Computed values

Q: What does LDA give for 2H-tantalum disulphide?
A: The near-Fermi-level density of states (DOS, window half-width ≈ 0.2 eV) is 0.757 states/eV per atom.

Q: What does r2SCAN give for Zn<sub>5</sub>CdO<sub>6</sub> (space group P3m1)?
A: The computed electronic band gap is 0.61 eV.

Task: estimate the PBE0@PBE result for a 2D sheet of AlAuSe<sub>2</sub> (+1.5% equibiaxial in-plane strain) (remark: doubtful).
Answer: electron affinity χ 4.14 eV

Q: What does PBE give for AlCsBrF<sub>2</sub> (space group Imm2)?
A: The ρ is 2.947 g/cm3, the average distance from each atom to its closest neighbor is 2.226 Å, the unit-cell parameter a is 9.237 Å, the lattice constant b is 9.409 Å, the lattice parameter c is 7.203 Å and the ⟨d⟩ from the Al site to its 4 NNs is 2.290 Å.

Q: What does PET-OMat-S (machine-learned potential) give for CrMgO<sub>2</sub> (space group R-3m) (remark: not the ground state; without LO-TO splitting)?
A: The maximum zone-center phonon frequency (no LO-TO splitting) is 507 cm^-1.

Q: What does PBE give for CrNbC (space group P3m1)?
A: The ΔH<sub>f</sub> is -0.26 eV per atom.

Task: estimate the GFN1-xTB (tight binding) result for gamma-cuprous iodide (biaxial ε<sub>∥</sub> = -2%, (111) plane).
Answer: V/N 29.0 Å³ per atom
Experiment gives unstrained CuI (F-43m) a volume of 29.08 Å³/atom (diffraction).

Task: estimate the PBE result for Al<sub>2</sub>Cu<sub>3</sub>Pd<sub>3</sub> (space group R-3m) (external pressure of 4 GPa).
Answer: V/N 13.5 Å³ per atom

Task: estimate the PBE result for PbHg2ZnTe4 (space group Pmm2) (+0.5% biaxial strain in the (001) plane) (remark: doubtful: the gap is so narrow that the bands may be crossed or inverted).
Answer: computed electronic band gap 0.14 eV

Task: estimate the PBEsol result for ordered Sn<sub>0.25</sub>Si<sub>0.25</sub>Ge<sub>0.5</sub> (space group R3m) (biaxial ε<sub>∥</sub> = -1%, (0001) plane).
Answer: near-Fermi-level density of states (DOS, window half-width ≈ 0.2 eV) 0.079 states/eV per atom, E(ε) − E(0) 2.471 meV atom⁻¹ and mean biaxial stress (tension positive) -1.472 GPa

Q: What does SCAN give for AlInPAs (space group Pmm2) (external pressure of 1.5 GPa)?
A: The V/N is 23.5 Å³ per atom.

Q: What does LDA give for tin antimonide (space group P6/mmm) (external pressure of 3 GPa)?
A: The lowest Γ-point phonon frequency excluding acoustic modes (imaginary reported as negative) is 24.38 cm^-1.

Q: What does r2SCAN give for a 2D sheet of boron monophosphide?
A: The computed minimum direct energy gap is 1.093 eV.

Task: estimate the LDA (VWN) result for zirconium(III) nitride (space group P6<sub>3</sub>/mmc) (remark: doubtful).
Answer: mean Fermi velocity ⟨v<sub>F</sub>⟩ 4.638 10⁵ m/s

Q: What does PBEsol give for LaFe2Ge2 (space group I4/mmm)?
A: The V/N is 16.7 Å³ per atom.

Task: estimate the MS2 result for Pb2SiSe4 (space group P21/c).
Answer: computed minimum direct energy gap 1.975 eV

Q: What does PBE+D3(BJ) give for ordered AlSe<sub>0.625</sub>S<sub>0.375</sub> (space group P3m1)?
A: The computed minimum direct energy gap is 2.237 eV.

Task: estimate the PBEsol result for Al<sub>5</sub>RuW<sub>2</sub> (space group P4/mmm).
Answer: near-Fermi-level density of states (DOS, window half-width ≈ 0.2 eV) 0.558 states/eV per atom

Q: What does PBE+D3 give for ordered In<sub>0.5</sub>Ga<sub>0.5</sub>S (space group Pm)?
A: The electron band mass is 0.18 m_e.

Task: estimate the PET-OMat-S (machine-learned potential) result for NbTa5IrPt (space group Pmm2, No. 25).
Answer: lowest Γ-point phonon frequency excluding acoustic modes (imaginary reported as negative) 82.35 cm^-1

Q: What does PBE0@PBE give for AuPSn<sub>2</sub>O<sub>6</sub> (space group Pmm2)?
A: The computed minimum direct energy gap is 2.307 eV.

Task: estimate the GW (G₀W₀@PBE) result for 2H-tungsten(IV) telluride.
Answer: computed electronic band gap 1.10 eV
As measured, WTe2 (1T', 6-layer polytype) has a band gap of 0.06 eV (quantum spin Hall monolayer on bilayer graphene/6H-SiC, scanning tunneling spectroscopy).

Q: What does r2SCAN give for wurtzite lithium chloride (external pressure of 2 GPa)?
A: The computed electronic band gap is 6.88 eV.
In the lab, LiCl (NaCl structure, Fm-3m) at ambient pressure shows a band gap of 9.4 eV.

Task: estimate the PET-OMat-S (machine-learned potential) result for Zr<sub>2</sub>NP (space group R-3m).
Answer: K<sub>0</sub> 177 GPa